In experiments on MoS1.5Se0.5 (alloy, P63/mmc), the optical gap is 1.79 eV (1 layer, photoluminescence). trigonal ordered MoS₁.₅Se₀.₅ (P-3m1, no. 164) was studied in HSE06@PBE, where its calculated band gap equals 0.90 eV.
Within PBE, hexagonal MoS₄V (P-6m2, no. 187) is found to have a net magnetic moment of 0.13 μB/atom.